Computed values

1. Fr2WBr6 in Fm-3m, cubic: r²SCAN+rVV10 calculated VBM–CBM gap 0.00 eV
2. hexagonal ZrO in P-62m, (10-10) surface, 16.7 Å film: DFT (PBEsol) average DOS within approximately ±0.2 eV of the Fermi level 0.372 states/eV per atom
3. (110) Cs2NaTiF6 surface in Fm-3m, cubic, d_slab = 12.3 Å: HSE06 hybrid DFT valence band maximum below the vacuum level 4.19 eV
4. CrAs2 in Cmc21, (010) surface, 22.7 Å film: DFT (PBEsol) surface energy γ 1.11 J/m^2
5. (110) copper antimony disulphide surface in C2/c, monoclinic, d_slab = 4.9 Å: DFT (PBEsol) electron affinity χ 4.32 eV; vs experiment: CuSbS2 (phase not stated): electron affinity = 3.43 eV (measured ionisation energy minus 300 K indirect gap, XPS and optical absorption)
6. ceria (ceric oxide): PBEsol+D3(BJ) calculated smallest direct gap 2.071 eV; vs experiment: smallest direct gap = 3.27 eV (cubic fluorite, powder, UV-vis absorption)
7. CaCu4P2 in R-3m, rhombohedral, substitutional Co on the Cu site (CoCu) (6-fold site), on 1 of 16 sublattice sites: r²SCAN+rVV10 average DOS within approximately ±0.4 eV of the Fermi level 0.275 states/eV per atom
8. CoAu2Cu3Sn6 in P3m1, trigonal, neutral vacant Au site (VAu) (next to 1 Co, 1 Cu and 6 Sn), relative to the pure elements, supercell of 36 atoms: r2SCAN meta-GGA energy of formation 1.20 eV
9. Ta2Nb4As3P3 in C2, monoclinic, substitutional Sb on the P site (SbP) (next to 3 Nb and 3 Ta), on 1 of 9 sublattice sites: DFT (PBEsol) substitution energy 2.50 eV
10. Te2Se, neutral Se on the Te site (SeTe) (3-fold site) in a sheet, 48-atom host supercell: HISS (remark: doubtful) electron affinity χ 4.93 eV
11. SrAu11Cu in P-1, triclinic, neutral vacant Au site (VAu) (next to 12 Au, 1 Cu and 1 Sr), 26-atom host supercell: r²SCAN+D3(BJ)-ATM (remark: doubtful) average DOS within approximately ±0.4 eV of the Fermi level 0.237 states/eV per atom
12. MgHf2Pd9 in P4/mmm, tetragonal, neutral vacant Pd site (VPd) (site 4 of 4), 24-atom host supercell: r2SCAN meta-GGA average DOS within approximately ±0.4 eV of the Fermi level 0.406 states/eV per atom
13. K3ScTa2O9 in P-3m1, trigonal: WC average DOS within approximately ±0.4 eV of the Fermi level 0.558 states/eV per atom
14. MgPb3Sn2Se6 in P3m1, neutral Pb-on-Se antisite (site 6 of 6), 36-atom cell, from the pure elements: MS1 (remark: doubtful: it includes the strain energy of another functional's geometry) energy of formation 3.16 eV
15. CoPdNi2 in I-4m2, tetragonal: r2SCAN meta-GGA (remark: doubtful: it includes the strain energy of another functional's geometry) E_f 0.05 eV atom⁻¹
16. Sr2CaMoN4 in Pmn21, neutral Sr interstitial, 32-atom cell, from the pure elements: MS-PBEl (remark: doubtful: it includes the strain energy of another functional's geometry) energy of formation 2.72 eV
17. (10-10) MgRh2 surface in P6_3/mmc, hexagonal, d_slab = 8.8 Å: HSE12 average DOS within approximately ±0.2 eV of the Fermi level 0.451 states/eV per atom
18. Ba4CuAu2 in C2/m, monoclinic: r²SCAN+SOC average DOS within approximately ±0.4 eV of the Fermi level 0.765 states/eV per atom
19. carborundum, substitutional P on the Si site (PSi) in a sheet, doped with 6.25% phosphorus: TASK electron affinity χ 2.17 eV
20. (110) Cr5Ir surface in P4/mmm, tetragonal, d_slab = 6.0 Å: r2SCAN meta-GGA (remark: doubtful) work function φ 4.95 eV
21. Si7Ge3Sn4 in P1, triclinic: r2SCAN meta-GGA lattice parameter a 4.087 Å, unit-cell parameter b 5.749 Å, lattice constant c 14.93 Å
22. W3SeS4Te in Cm, monoclinic: GFN1-xTB (tight binding) (remark: doubtful: it relaxed to a cell whose proportions differ from the given one's by over 8%) hole eff. mass (directional harmonic avg.) 0.805 m_0, highest zone-center phonon frequency of the computed cell 419.1 cm⁻¹, E_mix (ref. W3S5Te and W3Se5Te, both Cm) -11.43 meV per atom
23. Sc4Ge2O in I4/mmm, tetragonal, substitutional In on the Ge site (InGe), on 1 of 10 sublattice sites: r2SCAN meta-GGA lattice parameter a 4.161 Å, lattice constant c 14.82 Å, average distance from the impurity site to the 9 nearest atoms 3.021 Å, ΔV/V (per-atom volumes) 1.270 %
24. (10-10) Ag7Cu2 surface in P-3m1, trigonal, d_slab = 9.8 Å: HSE06 hybrid DFT calculated VBM–CBM gap 0.00 eV